First-principles data

compound  symmetry  case  functional  result  experiment
TlAuS2  #12  -  r²SCAN  enthalpy of formation -0.21 eV/atom  -
half-Heusler NbRuSb  #216  -  HSE06  computed bandgap 1.01 eV  -
Os3Sn7  #229  -  PBE  total magnetic moment per atom 0.00 μB/atom  -
La2CuFeO6  R-3  -  r2SCAN+U  V/N 12.0 A^3/atom  -
Cs2RbCoF6  #225  -  r2SCAN+U  enthalpy of formation -2.75 eV/atom  -
CsNa2BSe3  #59  -  r2SCAN+rVV10  total magnetic moment per atom 0.00 μB/atom  -
NaSrP  P63/mmc  -  PBEsol  total magnetic moment per atom 0.00 μB/atom  -
Hf8Pd11  #12  -  r²SCAN  enthalpy of formation -0.68 eV/atom  -
Mg2NbNi3As3  Imm2  -  r²SCAN  enthalpy of formation -0.56 eV/atom  -
LaNi2SbO6  #176  compare: mixture  LDA against the same mixture  E(compound) − E(competing-phase mixture) in DFT-LDA 29 meV per atom  -
NaY2FeO4  #164  -  r2SCAN+U  enthalpy of formation -2.86 eV/atom  -
TcMnP2  Pmn21  -  r²SCAN  V/N 13.3 A^3/atom  -
VN2Br2  #71  -  HSE06+D3  total magnetic moment per atom 0.00 μB/atom  -
NaLaTc2O6  #155  -  HSE06  V/N 11.8 A^3/atom  -
SiO2  #140  -  PBE  V/N 14.9 A^3/atom  SiO2 (P3121): volume = 12.58 Å³/atom (diffraction)
KNiBr3  Pnma  -  r2SCAN+rVV10  calculated density 4.36 g/cc; formation energy ΔE_cp relative to the most competing phases 9 meV per atom; cohesive energy 3.26 eV/atom  -
ordered CoSe1.5S7.5  #146  -  PBE  enthalpy of formation -0.07 eV/atom  -
NaTl4O2I  #15  -  r2SCAN+rVV10  bulk modulus 20 GPa  -
Ni3SnN  #221  -  r2SCAN+rVV10  total magnetic moment per atom 0.00 μB/atom  -
Cs3TaTe4  #114  -  HSE06  computed bandgap 2.34 eV  -
C3H6PN  #11  -  r2SCAN+D4  calculated density 1.10 g/cc; formation energy ΔE_cp relative to the most competing phases 220 meV per atom  -
MgCuAs  #62  -  r²SCAN  enthalpy of formation -0.43 eV/atom  -
Ti3Co3BeB2  #189  -  r²SCAN  calculated density 6.16 g/cc; cohesive energy 5.52 eV/atom; density of states at the Fermi level 0.365 per eV per atom  -
Mg3SiO4F2 norbergite  -  -  r²SCAN  V/N 10.5 A^3/atom  volume = 10.38 Å³/atom (296 K, diffraction)
KNaS  #129  -  HSE06  computed bandgap 3.52 eV  -
Mg2BeN2  #72  -  HSEsol  total magnetic moment per atom 0.00 μB/atom  -
FeTaO4  P2/c  -  r2SCAN+rVV10  transport spin polarization for the optimal current direction 0.0 %; maximal altermagnetic spin-splitting energy 0.00 eV; average altermagnetic spin splitting 0.000 eV  -
PbSnSe2  #26  -  r2SCAN+rVV10  enthalpy of formation -0.56 eV/atom  -
tetradymite (Bi2Te2S)  -  -  PBE  enthalpy of formation -0.29 eV/atom  -
Li5AlO4  #17  -  r²SCAN  V/N 8.9 A^3/atom  Li5AlO4 (Pmmn): volume = 9.35 Å³/atom (diffraction)
KAgAuP3  #9  -  r2SCAN+rVV10  total magnetic moment per atom 0.00 μB/atom  -
Co3FeO6  R3  -  PBE  total magnetic moment per atom 0.10 μB/atom  -